{"compound": "monoclinic PtHfS4", "space_group": "P2/m, monoclinic", "system": "biaxial ε∥ = -2%, (100) plane", "method": "PBE0@PBE", "calculated min. direct gap [eV]": 2.304}
{"compound": "GeSiO4", "space_group": "Cmmm", "system": "-1% uniaxial strain along [100]", "method": "GGA-PBE", "calculated min. direct gap [eV]": 2.743}
{"compound": "M'-yttrium tantalate", "system": "biaxial ε∥ = +3%, (100) plane", "method": "PBE0@PBE", "calculated min. direct gap [eV]": 6.998, "expt.": "unstrained YTaO4 (C2/c): band gap 5.0 eV (transmittance)"}
{"compound": "Al2SeS", "space_group": "R3m", "system": "at 6 GPa", "method": "HSE06@PBE", "calculated min. direct gap [eV]": 3.160}
{"compound": "Cu2ZnTiSe4", "space_group": "I-42m", "method": "GGA-PBEsol", "calculated min. direct gap [eV]": 0.569}
{"compound": "tungsten disulfide (WS2)", "system": "two-dimensional structure", "method": "revPBE", "calculated min. direct gap [eV]": 1.764}
{"compound": "Mg2CdZn2Te5", "space_group": "Imm2", "system": "-1.5% biaxial strain in the (010) plane", "method": "PBE0+D3(BJ)-ATM", "calculated min. direct gap [eV]": 3.021}
{"compound": "Al4SbP3", "space_group": "P-43m", "system": "+2% uniaxial strain along [001]", "method": "AM05", "calculated min. direct gap [eV]": 0.455}